With WC, we obtain for a neutral Ni vacancy (site 2 of 2) in KNiPS4 in P42/mnm (28-site supercell) (remark: doubtful: the moment doesn't fit the electron count, so bands are partly filled on this k-mesh) a calculated maximum bandgap in the neighbourhood of the Fermi energy of 0.539 eV and a calculated occupied-unoccupied gap of 0.000 eV. With DFT-PBE, we obtain for the (110) surface of HfTi3 in P4/mmm (10.6 Å film) an electron work function of 3.99 eV. With PBE+U, we obtain for TiSiN2O in Cm a hole conductivity effective mass (directional harmonic mean) of 1.549 m₀. With r2SCAN+D3(BJ), we obtain for the zinc-blende boron monophosphide (110) surface (film 16.0 angstroms in thickness) an ionization energy of 5.68 eV. Calculations on a neutral Nb vacancy in NbSiC2 in P63mc (32-atom cell, from the pure elements) with DFT-PBEsol (remark: doubtful: it includes the strain energy of another functional's geometry) yield a formation energy of 3.78 eV. With DFT-PBEsol, we obtain for Cs substituting for Ba in BaSrF2I2 in R-3m (1 in 4) (remark: doubtful: the moment doesn't fit the electron count, so bands are partly filled on this k-mesh) a net spin magnetic moment per cell of 0.556 Bohr magnetons and a maximum local spin moment of 0.057 Bohr magnetons. Calculations on the PbSnSTe (11-20) surface in R3m (film 4.4 angstroms in thickness) with PBE0@PBE yield a conduction band minimum below the vacuum level of 3.01 eV. With DFT (LDA), we obtain for the B1 indium mononitride (001) surface (film 4.7 angstroms in thickness) (remark: doubtful) an electron work function of 4.65 eV. Calculations on the (001) surface of Mg2ZnO3 in Immm (4.5 Å film) with PW91 yield a conduction band minimum below the vacuum level of 3.21 eV. With HSE06@PBE, we obtain for NaTlO2 in R-3m a calculated maximum bandgap in the neighbourhood of the Fermi energy of 1.780 eV and a calculated occupied-unoccupied gap of 1.780 eV. With WC, we obtain for the wurtzite aluminium antimonide (11-20) surface in P63mc (film 8.7 angstroms in thickness) an ionization energy of 4.96 eV. As measured, AlSb (phase not stated) has an ionisation energy of 5.22 eV (photothreshold). With DFT-PBE, we obtain for the HgZnSe2 (11-20) surface in P3m1 (film 6.2 angstroms in thickness) (remark: doubtful: it includes the strain energy of another functional's geometry) a surface formation energy of 0.19 J m-2. Calculations on NbB (niobium monoboride) in I4/mmm with DFT-PBEsol yield a calculated band gap of 0.00 eV. In experiments on NbB (Cmcm), the band gap is 0 eV (a metal, no gap). Calculations on BN (boron nitride) in P-6m2 with rev-vdW-DF2 yield an E_form of -1.37 eV/atom. In experiments on BN (hexagonal, P63/mmc), the formation enthalpy is -252.3 kJ/mol (298 K). Calculations on an isolated sheet of CdCl2 (cadmium dichloride) in R-3m (2-layer) with SCAN yield an ionization energy of 8.36 eV. With DFT-PBE, we obtain for the SnSi3 (11-20) surface in R3m (8.1 Å layer with hydrogen surface passivation) a conduction band minimum below the vacuum level of 3.51 eV. Calculations on WMoSi2C4 in P3m1 with r2SCAN+SOC yield a DOS within ~0.4 eV of EF of 0.398 states/eV per atom. With DFT (r2SCAN), we obtain for an isolated sheet of WTeSe (remark: doubtful) a conduction band minimum below the vacuum level of 4.53 eV. With SevenNet-l3i5 (machine-learned potential), we obtain for FeCu3 in P4/mmm an average volume per atom of 12.0 Å³ per atom. With DFT (LDA), we obtain for the CaFeCoP2 (100) surface in I-4m2 (film 7.6 angstroms in thickness) (remark: doubtful) a DOS within ~0.2 eV of EF of 0.882 states/eV per atom. Calculations on the MgBe2As2 (11-20) surface in P-3m1 (film 7.5 angstroms in thickness) with DFT (LDA) yield an ionization energy of 5.04 eV. Calculations on the Ga4PAs3 (010) surface in Cm (film 4.0 angstroms in thickness) with DFT (LDA) yield a calculated minimum direct band gap of 1.872 eV. When Ga4PAs3 (alloy, F-43m) is measured, the band gap is 1.72 eV (film, photoluminescence). Calculations on V substituting for W in WMoO6 in P4cc (1 in 4) with DFT-PBE (remark: doubtful: the moment doesn't fit the electron count, so bands are partly filled on this k-mesh) yield a net spin magnetic moment per cell of 0.590 Bohr magnetons and a maximum local spin moment of 0.086 Bohr magnetons. Calculations on the Cd3SSeTe (010) surface in Imm2 (film 8.8 angstroms in thickness) with DFT-PBE yield a ⟨dNN⟩ of 2.611 Å, a vertical distance between the film's topmost and bottommost nuclei of 7.199 Å and a closest atom–atom distance of 2.502 Å.